Sn2BiSbS5 in R3m
functional: r²SCAN+rVV10
density of states within about 0.2 eV of the Fermi energy: 0.085 states/eV per atom

CaAl₂P₂ in R-3m
functional: SevenNet-0 (machine-learned potential)
Voigt–Reuss–Hill shear modulus: 33.20 GPa
VRH Young's modulus: 86.76 GPa
stiffness matrix element C11: 136.7 GPa
stiffness matrix element C12: 57.54 GPa
stiffness matrix element C13: 44.71 GPa
stiffness matrix element C33: 111.4 GPa

PbSbO₂F in P2₁/m
functional: MS-PBEl
me*: 0.95 m0

LuInNb₂O₈ in Cm
functional: DFT-HSE06
wavenumber of the lowest-lying optical phonon at the Brillouin zone centre (negative if imaginary): 62.12 1/cm

RbKAgAs in P2₁/m
functional: r²SCAN+D3(BJ)-ATM
remark: without LO-TO splitting
highest Γ-point phonon frequency: 225 1/cm

BaTa₂O₆ in Pbam
functional: N12
remark: doubtful
me*: 1.27 m0

ordered BaZnGe₀.₅Sn₀.₅ in P-6m2
functional: MACE-MPA-0 (machine-learned potential)
Voigt–Reuss–Hill shear modulus: 22.10 GPa
VRH Young's modulus: 55.74 GPa
stiffness matrix element C11: 77.50 GPa
stiffness matrix element C12: 31.21 GPa
stiffness matrix element C13: 23.26 GPa
stiffness matrix element C33: 50.31 GPa

Mg₃Ca in Pm-3m, on the lattice of Mg3Y
functional: DFT-r2SCAN
wavenumber of the lowest-lying optical phonon at the Brillouin zone centre (negative if imaginary): 157.8 1/cm
λ: 0.281
electronic MFP λe (T = 300 K): 14.63 nm

InBNP in R3m
functional: DFT-PBEsol
average volume per atom: 14 A^3/atom

ordered Ga₀.₅Al₀.₅As₀.₅Sb₀.₅ in Pmm2, -1% biaxial strain in the (001) plane
functional: DFT-r2SCAN
calculated smallest direct gap: 0.680 eV

CuGeF₆ in P-1, -0.5% biaxial strain in the (001) plane
functional: DFT-PBEsol
maximum site-projected spin moment: 0.749 Bohr magnetons
E(ε) − E(0): 0.075 meV/atom
average in-plane normal stress (+ tensile, − compressive): -0.200 GPa

2H-CuAlO₂ in P6₃/mmc, -1.5% uniaxial strain along [1-100]
functional: DFT-HSE06
calculated band gap: 3.5 eV

Ca₂ZnIn₃ in Cm
functional: BEEF-vdW
density of states within about 0.2 eV of the Fermi energy: 0.377 states/eV per atom

Ta₂O₅ in Pmmn
functional: DFT-HSE06
calculated smallest direct gap: 4.453 eV
observed: Ta2O5 (Amm2): band gap 4.0 eV (powder, diffuse reflectance)

Pd₄CuAuSn₄ in C2/m
functional: DFT-HSE06
formation energy: -0.5 eV atom⁻¹

Rb₂HfCl₂I₄ in C2/m
functional: DFT-PBEsol
remark: doubtful
me*: 1.25 m0

Sr₂IrRuFe₂Ge₄ in C222
functional: DFT-HSE06
formation energy: -0.4 eV atom⁻¹

ordered Mg₀.₇₅Hg₀.₂₅Se in P-43m, +1.6% biaxial strain in the (111) plane
functional: DFT-PBEsol
wavenumber of the lowest-lying optical phonon at the Brillouin zone centre (negative if imaginary): 40.38 1/cm
directionally averaged lattice thermal conductivity κL at room temperature: 3.213 W/m-K
lattice thermal conductivity perpendicular to the c axis at room temperature: 3.217 W/m-K
κL along the c axis at room temperature: 3.204 W/m-K
Tr(κL)/3 at room temperature with zero isotopic mass variance: 3.291 W/m-K

AuAlI₄ in I-4
functional: DFT-PBEsol
wavenumber of the lowest-lying optical phonon at the Brillouin zone centre (negative if imaginary): 23.38 1/cm
mean electronic dielectric constant ε∞: 4.957
long-wavelength index of refraction (isotropic average): 2.226
optical anisotropy Δn (ne − no): 0.061

La₃CuO₆ in P2/m
functional: MS-PBEl
mh* (harmonic average over directions): 2.786 m0

CaS₃ in Aea2, -2.25% biaxial strain in the (001) plane
functional: DFT (LDA)
average volume per atom: 20 A^3/atom

K₂PtSe₂ in Immm, +1.5% shear strain between [100] and [010]
functional: PET-MAD-S 1.6+D3(BJ) (machine-learned potential)
E(ε) − E(0): 0.428 meV/atom
τ: 0.352 GPa

TaHfInC in P-6m2
functional: DFT-PBEsol
formation energy: -0.6 eV atom⁻¹

GaAlB₃N₅ in R3m, at 10 GPa
functional: DFT-HSE06
unit-cell edge length a: 2.762 Å
c: 34.17 Å
mass per unit volume: 4.395 g/cm³
average nearest-neighbour interatomic distance: 1.605 Å
shortest B nearest-neighbour distance: 1.490 Å
longest B bond length in the first coordination shell: 1.675 Å